Computed values

1. Pb4SnTe5 in R-3m, biaxially strained by -2% in the (0001) plane: DFT-HSE06 calculated E_g (direct) 0.871 eV; vs observed: Pb0.8Sn0.2Te (alloy, Fm-3m): band gap = 0.21 eV (300 K, p-type, electrolyte contact, near-surface region, capacitance-voltage extrapolation)
2. Sr2SeTe in R3m: DD-PBE0 calculated E_g (direct) 4.047 eV
3. BaSO4 in I41/amd: DFT-PBEsol calculated E_g (direct) 5.518 eV
4. MgZn2Cl6 in C2/m: TASK calculated E_g (direct) 6.407 eV
5. 1T-SnSe2 in P-3m1, +1.5% uniaxial strain along [1-100]: DFT (LDA) calculated E_g (direct) 0.778 eV; vs observed: unstrained SnSe2 (CdI2 type (C6), P-3m1): smallest direct gap = 1.62 eV (direct transition, optical absorption)
6. ZrHf2SSe5 in P3m1, -1% uniaxial strain along [11-20]: r2SCAN0 calculated E_g (direct) 2.475 eV
7. InGaB2N4 in Amm2, under uniaxial strain of +3.6% in the [010] direction: DD-RSH-CAM calculated E_g (direct) 3.406 eV
8. HfO2 in Pnma: DFT-HSE06 calculated E_g (direct) 6.470 eV; vs observed: HfO2 (phase not stated): smallest direct gap = 5.9 eV
9. SnWMoS6 in Cm, under uniaxial strain of +2% in the [010] direction: mBJ calculated E_g (direct) 0.623 eV
10. cuprite (Cu2O), biaxially strained by +1.5% in the (111) plane: DFT-HSE06 calculated E_g (direct) 2.004 eV; vs observed: unstrained Cu2O (Pn-3m): band gap = 2.2 eV (0 K)
11. BaS2 in I4/mcm, +1.5% biaxial strain in the (001) plane: DD-r2SCANH calculated E_g (direct) 3.362 eV
12. PbSnO3 in R-3: HSEsol calculated E_g (direct) 4.364 eV; vs observed: PbSnO3 (Fd-3m): band gap = 2.8 eV (powder, UV-vis diffuse reflectance)
13. VBiO5 in C2/c, ε_biax = +1.5% in the (001) plane, all other strains zero: r2SCAN50+SOC calculated E_g (direct) 5.288 eV
14. NaBr3 in P-1: evGW0@r2SCAN calculated E_g (direct) 4.696 eV
15. CaZnSSe in P-4m2: DFT-HSE06 calculated E_g (direct) 2.753 eV
16. YLuPAsO8 in I-4m2: DD-RSH-CAM calculated E_g (direct) 8.667 eV
17. Cs2MgH4 in I4/mmm, -0.8% uniaxial strain along [100]: DFT-HSE06 calculated E_g (direct) 4.264 eV, strain energy E_s 0.127 meV/atom, uniaxial normal stress (compression negative) -0.257 GPa
18. ordered In0.5Al0.5P in P3m1: DD-r2SCANH calculated E_g (direct) 2.605 eV; vs observed: In0.5Al0.5P (alloy, F-43m): smallest direct gap = 2.69 eV (film, 5 K)
19. AgAlO2 in P63/mmc: DFT-PBEsol calculated E_g (direct) 2.637 eV
20. ordered Cd0.5Zn0.5Se in R3m, biaxially strained by -2% in the (0001) plane: DFT-HSE06 calculated E_g (direct) 1.663 eV, strain energy E_s 7.167 meV/atom, mean in-plane stress σ_∥ (positive = tensile) -2.087 GPa; vs observed: unstrained Cd0.5Zn0.5Se (alloy, F-43m): band gap = 2.1 eV (experimental value quoted from Adachi's 2009 compilation)
21. LaAlO3 in Imma: DFT-r2SCAN calculated E_g (direct) 4.306 eV; vs observed: LaAlO3 (perovskite, R-3c): band gap = 5.6 eV
22. ZnZrF6 in R-3: r2SCAN+D3(BJ) calculated E_g (direct) 6.733 eV
23. AsVO4 in I41/amd: DFT-HSE06 calculated E_g (direct) 2.493 eV, direction-averaged hole mass m_h (harmonic mean) 0.550 m₀
24. hexagonal CdS, under uniaxial strain of +1% in the [0001] direction: SCAN calculated E_g (direct) 1.508 eV; vs observed: unstrained CdS (P63mc): band gap = 2.4 eV (bulk)
25. K2HgSiSe4 in I-42m, under uniaxial strain of -1.2% in the [001] direction: DFT-r2SCAN calculated E_g (direct) 2.367 eV
26. CdAsO2Cl in P21/m: PBEsol+D3(BJ) calculated E_g (direct) 2.726 eV
27. BeCu2SnSeS3 in P1, P = 20 GPa: WC calculated E_g (direct) 0.962 eV
28. RbMgSbI6 in P312, P = 2 GPa: RS-DDH calculated E_g (direct) 3.418 eV
29. Pb2Sb2O7 in C2/m, on the lattice of Ca2Sb2O7: DFT (LDA) calculated E_g (direct) 0.628 eV
30. Sc2Se3 in Immm, ε = +1% along [010], all other strain components zero: revM06 calculated E_g (direct) 3.848 eV; vs observed: unstrained Sc2Se3 (Fddd): band gap = 2.13 eV
31. SrCdOSe in P63mc: DD-RSH-CAM calculated E_g (direct) 3.205 eV
32. AgGaSe2 in P-4m2, ε = +2.4% along [110], all other strain components zero: DFT-r2SCAN calculated E_g (direct) 0.224 eV; vs observed: unstrained AgGaSe2 (chalcopyrite, I-42d): band gap = 1.8 eV (298 K, direct)